Simulation summary

At the PBE level, In7P3Sb4 [Imm2] shows a formation enthalpy of -0.13 eV/atom.
At the revTPSS level, Mg3ZnSe4 [P3m1] (remark: doubtful: it includes the strain energy of another functional's geometry) shows a formation enthalpy of -1.14 eV/atom.
At the SevenNet-0 (machine-learned potential) level, ordered ZnSe0.5S0.5 [P6_3mc] shows a formation enthalpy of -0.75 eV/atom.
According to PBEsol, In3Ga4Sb2As5 [R3m] has a formation enthalpy of -0.16 eV/atom.
At the PBEsol level, Y2HfTiO7 [Cm] (remark: doubtful: it includes the strain energy of another functional's geometry) shows a formation enthalpy of -3.44 eV/atom.
According to MACE-MPA-0 (machine-learned potential), Cu2GeHfO4 [P-3m1] has a formation enthalpy of -1.62 eV/atom.
According to r2SCAN+rVV10, Ru3Ir [Pmm2] has a formation enthalpy of -0.05 eV/atom.
At the PBEsol level, ordered ZnSe0.4Te0.6 [R3m] (remark: doubtful: it includes the strain energy of another functional's geometry) shows a formation enthalpy of -0.46 eV/atom.
According to PBEsol, AgAu2N [P4/mmm] has a formation enthalpy of 0.74 eV/atom.
According to SevenNet-0 (machine-learned potential), AgNiPCl [R3m] has a formation enthalpy of -0.24 eV/atom.
According to WC, HgZnSSe [Pmm2] (remark: doubtful: it includes the strain energy of another functional's geometry) has a formation enthalpy of -0.43 eV/atom.
At the PET-MAD-S 1.6 (machine-learned potential) level, ordered Si0.5Ge0.5 [P-3m1] shows a formation enthalpy of 0.01 eV/atom.
According to MACE-MPA-0 (machine-learned potential), RhPtCo3Al10 [Pm] has a formation enthalpy of -0.53 eV/atom.
At the PBEsol level, Y6ScAlN8 [R-3m] shows a formation enthalpy of -1.75 eV/atom.
According to PBE, TaSbO5 [I4mm] (remark: doubtful: it includes the strain energy of another functional's geometry) has a formation enthalpy of -1.83 eV/atom.
According to PBEsol, BiRuAl2O6 [R3] has a formation enthalpy of -1.95 eV/atom.
At the r2SCAN level, WMo3Se6Te2 [P3m1] (remark: doubtful: it includes the strain energy of another functional's geometry) shows a formation enthalpy of -0.57 eV/atom.
At the PET-MAD-S 1.6 (machine-learned potential) level, ScSb3Se3Te3 [Cm] (remark: doubtful: it includes the strain energy of another functional's geometry) shows a formation enthalpy of -0.45 eV/atom.
At the PBEsol level, monoclinic WO3 [P21/c] shows a formation enthalpy of -2.21 eV/atom. In experiments on it, the formation enthalpy is -201.45 kcal/mol, or -2.1839 eV/atom (298 K, yellow form).
According to PET-OMat-S (machine-learned potential), CdCl2 [P4_2/mnm] has a formation enthalpy of -1.25 eV/atom. In experiments on CdCl2 (C19, R-3m), the formation enthalpy is -391.5 kJ/mol (298.15 K).
According to PBE, Sr3PbTi2O9 [P-3m1] (remark: doubtful: it includes the strain energy of another functional's geometry) has a formation enthalpy of -2.57 eV/atom.
According to PW91, MoGaAs [I4mm] (remark: doubtful: it includes the strain energy of another functional's geometry) has a formation enthalpy of -0.17 eV/atom.
According to r2SCAN+D3(BJ), 2H epsilon-GaSe has a formation enthalpy of -0.69 eV/atom. As measured, it has a formation enthalpy of -159 kJ/mol, or -0.824 eV/atom (298 K).
According to PBE, HgCd2S2Se [P3m1] has a formation enthalpy of -0.47 eV/atom.
According to PBE, SbAgSn2Al2 [P-6m2] has a formation enthalpy of 0.17 eV/atom.
According to PET-OMat-S (machine-learned potential), Au2AgIn [Pmm2] has a formation enthalpy of -0.14 eV/atom.
According to PET-OMat-S (machine-learned potential), TaNbVN3 [P-6m2] (P-6m2 order with 14% unlike pairs) has a formation enthalpy of -1.14 eV/atom.
At the r2SCAN level, ordered Sc0.5In0.5N [P4/mmm] shows a formation enthalpy of -1.03 eV/atom.
At the r2SCAN level, Ga5AlN6 [R3] (remark: doubtful: it includes the strain energy of another functional's geometry) shows a formation enthalpy of -0.84 eV/atom.
At the PBE level, TiVSi4 [F222] shows a formation enthalpy of -0.51 eV/atom.
At the PBE level, SrCaVO4 [I4mm] (remark: doubtful: it includes the strain energy of another functional's geometry) shows a formation enthalpy of -2.77 eV/atom.
According to SevenNet-l3i5 (machine-learned potential), AuGaAl [F-43m] has a formation enthalpy of -0.34 eV/atom.